Computed values

[PBE] Bi3SbSeTe5 [Cm]: volume = 35.3 Å³ per atom
[CHGNet 0.3.0 (machine-learned potential)] cubic ThRu2 [Fd-3m], biaxially strained by +2% in the (001) plane: volume = 18.8 Å³ per atom [experimental value: unstrained ThRu2 (Fd-3m): volume = 18.67 Å³/atom (diffraction)]